Simulation summary

| Crystal | Symmetry | System | Functional | Remark | Conduction band minimum below the vacuum level [eV] | experiment |
|---|---|---|---|---|---|---|
| cooperite (PtS) | - | (101)-oriented surface, 9.2 Å thick film | PBE0@PBE | - | 4.7 | - |
| zincblende CdS | - | (110)-oriented surface, 8.4 Å thick film | vdW-DF-cx | - | 4.5 | CdS (P63mc): electron affinity = 4.5 eV |
| ordered Hf$_{0.5}$Zr$_{0.5}$O$_2$ | P2$_1$ | (100)-oriented surface, 10.1 Å thick film | GGA-PBEsol | - | 3.8 | - |
| ordered In$_{0.5}$Ga$_{0.5}$Sb | P3m1 | (11$\bar{2}$0)-oriented surface, 8.9 Å thick film | GGA-PBEsol | - | 3.9 | - |
| BiNaSSe | R3m | (11$\bar{2}$0)-oriented surface, 4.1 Å thick film | GGA-PBE | - | 2.8 | - |
| corundum-type In$_2$O$_3$ | R$\bar{3}$c | (0001)-oriented surface, 4.8 Å thick film | GGA-PBEsol | - | 4.4 | In2O3 (Ia-3): electron affinity = 4.45 eV |
| rocksalt ZnO | Fm$\bar{3}$m | (001)-oriented surface, 6.4 Å thick film | GGA-PBEsol | - | 4.4 | ZnO (P63mc): electron affinity = 4.35 eV (approximate) |
| 2H-MoTe2 | P63/mmc | sheet, 3 layers | HSE06@PBE | - | 3.6 | MoTe2 (P63/mmc): electron affinity = 4.14 eV (film, 5.6 nm, UPS valence edge combined with the Tauc gap) |
| rhombohedral CrCl$_3$ | - | freestanding sheet, 1 layer thick | rVV10 | - | 5.0 | - |
| Cd3Br4Cl2 | P-1 | sheet, 2 layers | DFT-LDA | - | 4.4 | - |
| ordered Ga$_{0.5}$Al$_{0.5}$As | Pmn2$_1$ | (110)-oriented surface, 7.2 Å thick film | GGA-PBEsol | - | 3.9 | - |
| ZnLa2P2Te | P-6m2 | (11-20) surface, 4.6 Å film | GGA-PBE | - | 3.6 | - |
| double perovskite WMgSr$_2$O$_6$ | I4/m | (100)-oriented surface, 11.0 Å thick film | r²SCAN | - | 3.4 | - |
| Ga$_2$Al$_2$Te$_2$SeS | - | freestanding sheet | r²SCAN | doubtful | 3.9 | - |
| Al$_2$CaSi$_2$ | - | thin (11$\bar{2}$0)-oriented layer, thickness ≈ 8 Å | GGA-PBE | - | 3.5 | - |
| ordered In$_{0.5}$Ga$_{0.5}$P | Pmn2$_1$ | (100)-oriented surface, 8.0 Å thick film | rSCAN | - | 4.0 | - |
| BiSbTe$_3$ | P2/m | freestanding sheet, 1 layer thick | DFT-LDA | - | 4.6 | - |
| TaAlO$_4$ | - | thin (001)-oriented layer, ≈10 Å thick, O → Se substitution at the outermost O sites | DFT-LDA | - | 5.1 | - |
| ordered In$_{0.5}$Al$_{0.5}$N | I$\bar{4}$2d | (110)-oriented surface, 5.0 Å thick film | PW91 | - | 4.3 | - |
| c-BP | - | (110)-oriented surface, 16.0 Å thick film | r²SCAN+D3(BJ) | - | 5.0 | - |
| A-type Y2O3 | P-3m1 | (0001) surface, 5.9 Å film | DFT-LDA | - | 2.8 | Y2O3 (Ia-3): electron affinity = 1.84 eV |
| Ga$_2$NAs | - | thin (11$\bar{2}$0)-oriented layer, ~7 Å thick, indexed on the ordered crystal's axes, outermost As replaced by Sb | HSE | - | 3.9 | - |
| MgZn5O6 | P31m | (10-10) surface, 14.8 Å film | GGA-PBE | - | 4.8 | - |
| AgCu3O2 | R-3m | (0001) surface, 6.1 Å film | HSE | - | 4.1 | - |
| Zn$_2$MgCd$_3$O$_6$ | P31m | (10$\bar{1}$0)-oriented surface, 15.2 Å thick film | GGA-PBEsol | - | 5.1 | - |
| PbBr$_2$ | P4$_2$/mnm | (100)-oriented surface, 14.1 Å thick film | HSE06@PBE | doubtful: the step to a band edge, which was taken from another method's bands, may not hold here | 3.5 | - |
| Sn$_3$HfS$_8$ | - | freestanding sheet | GGA-PBEsol | - | 5.9 | - |
| orthorhombic GeSe | - | freestanding sheet, 1 layer thick | PW91 | - | 3.4 | GeSe (Pnma): electron affinity = 4.27 eV (ionisation energy less the band gap) |
| ordered Mg$_{0.5}$Zn$_{0.5}$O | Pmn2$_1$ | (100)-oriented surface, 9.9 Å thick film | PBE0@PBE | - | 3.1 | - |
| SnMg$_2$S$_3$ | P$\bar{3}$m1 | (10$\bar{1}$0)-oriented surface, 6.6 Å thick film | GGA-PBEsol | - | 3.9 | - |
| BaSeS | Cc | (010)-oriented surface, 4.9 Å thick film | GGA-PBE | - | 3.6 | - |
| rutile TiO$_2$ | - | (100)-oriented surface, 6.9 Å thick film | revPBE | - | 5.6 | TiO2 (rutile, P42/mnm): electron affinity = 4 eV (single crystal, vacuum-reduced n-type, derived using Au work function 4.9 eV, Au Schottky barrier height) |